First-principles data

crystal; space group; case; method; remark; result; expt.
paraelectric LiNbO3; -; -; WC; -; calculated Eg^dir 2.690 eV; LiNbO3 (R3c): smallest direct gap = 4.0 eV (single crystal, 298 K, direct transition)
tetragonal NaMgSb; P4/nmm, #129; +2% axial strain along [110] at fixed cross-section; HSE06@PBE; -; calculated Eg^dir 1.739 eV; -
CdHg3MgSe5; R3m; at 1.5 GPa; mTASK; -; calculated Eg^dir 0.600 eV; -
rhombohedral Pb2GeI6; R-3m, #166; -; DD-RSH-CAM; -; calculated Eg^dir 2.723 eV; -
monoclinic ScAgV2O7; C2, #5; under uniaxial strain of -1.6% in the [100] direction; hybrid DFT (HSE06); -; "calculated Eg^dir 3.633 eV; E_strain 1.188 meV per atom; uniaxial tensile stress (negative in compression) -1.572 GPa"; -
triclinic C30H36Br2N2O4; P-1, #2; -; RS-DDH; -; calculated Eg^dir 4.031 eV; -
trigonal La2CCl2; P-3m1, #164; -; DFT (LDA); -; calculated Eg^dir 0.406 eV; -
orthorhombic Al2Se3; Pna21, #33; under uniaxial strain of -0.8% in the [100] direction; DFT (r2SCAN); -; calculated Eg^dir 1.601 eV; unstrained Al2Se3 (defect wurtzite, P63mc): band gap = 3.1 eV (300 K)
InGa2AlP4; P-42m; -; hybrid DFT (HSE06); -; calculated Eg^dir 2.250 eV; -
monoclinic CdHgZn2Te4; Cm, #8; -; DFT (LDA); doubtful: the gap is so narrow that the bands may be crossed or inverted; calculated Eg^dir 0.139 eV; -
orthorhombic ordered In0.25Al0.75P; Amm2, #38; +2% (100) biaxial strain, out-of-plane dimension fixed; evGW0@PBEsol; -; calculated Eg^dir 2.097 eV; -
BaP2O6; C2/c; -; r2SCAN0; -; calculated Eg^dir 8.364 eV; -
MgHgZnS3; P3m1; -; DFT (LDA); -; calculated Eg^dir 0.840 eV; -
triclinic C6H22Br4N2Sn; P-1, #2; -; RS-DDH; -; calculated Eg^dir 6.605 eV; -
rhombohedral MgHgCd2Te4; R3m, #160; constrained to the MgHgZn2Te4 lattice; PBE0; -; calculated Eg^dir 2.050 eV; -
monoclinic C8H6Se2; P21/c, #14; constrained to the C8H6S2 lattice; DD-r2SCANH; -; calculated Eg^dir 4.263 eV; -
C3H6N8; P-1; +2% biaxial strain in the (001) plane, other dimensions held; HSE06+D3(BJ); -; calculated Eg^dir 5.382 eV; -
Pb2TiO4; I4/mmm; at 9 GPa; RS-DDH; -; calculated Eg^dir 2.423 eV; -
monoclinic SrPbNb4O12; P2/m, #10; constrained to the BaSrNb4O12 lattice; hybrid DFT (HSE06); -; calculated Eg^dir 4.430 eV; -
orthorhombic BAsH5Br; Cmc21, #36; -; PBEsol+D3; -; calculated Eg^dir 4.954 eV; -
BaSrO2; P4/mmm; -; OFR2; -; calculated Eg^dir 2.216 eV; -
C6H3F3; C2/c; -; HSE06+D3; -; calculated Eg^dir 5.776 eV; -
triclinic C22H24S2; P-1, #2; at p = 1.5 GPa; DFT (LDA); -; calculated Eg^dir 2.588 eV; -
monoclinic PbRuO3; P21/m, #11; -; mTASK; -; calculated Eg^dir 0.866 eV; -
monoclinic Li2HgSiSSe3; Cm, #8; -; evGW@r2SCAN; -; calculated Eg^dir 3.115 eV; -
triclinic C6H12S2; P-1, #2; -; GLLB-SC; -; calculated Eg^dir 4.046 eV; -
trigonal Ga5Al3Te3Se5; P3m1, #156; at p = 1 GPa; M06-SX; -; calculated Eg^dir 1.540 eV; -
rhombohedral LiAg2BiCl6; R3, #146; -; hybrid DFT (HSE06); -; calculated Eg^dir 4.436 eV; -
tetragonal KNaSe; P4/nmm, #129; -; HLE17; -; calculated Eg^dir 3.167 eV; -
trigonal ordered CdSe0.5Te0.5; P3m1, #156; -; HISS; -; "calculated Eg^dir 1.406 eV; shear modulus (VRH average) 16.34 GPa; modulus of elasticity (Hill average) 43.99 GPa; c11 70.32 GPa; c12 38.49 GPa; c13 32.30 GPa"; -
Pb3MgS4; P4/mmm; +3% biaxial strain in the (001) plane; hybrid DFT (HSE06); -; "calculated Eg^dir 0.916 eV; hole effective mass mh* harmonically averaged over directions 0.159 m_0; E_strain 17.69 meV per atom; mean biaxial stress (tension positive) 3.563 GPa"; -
tungstenite (WS2); P63/mmc, #194; sheared by +3.6% between the [1-100] and [0001] axes; rVV10; -; calculated Eg^dir 1.697 eV; WS2 (P63/mmc): smallest direct gap = 1.97 eV (roughly, as the A exciton's energy, at an unstated temperature, by spectroscopic ellipsometry, on exfoliated multilayer flakes)